Computed values

Experiment gives C16H10Fe4O12S4 (P-1) a volume of 14.74 Å³/atom (293 K, diffraction).
Q: What does r2SCAN+rVV10 give for triclinic C₁₆H₁₀Fe₄O₁₂S₄ (P1̄)?
A: The volume is 13.4 Å³ per atom.

Task: estimate the r2SCAN+U result for tetragonal Pa₃Pu₂O₉ (I4̄m2).
Answer: volume 14.6 Å³ per atom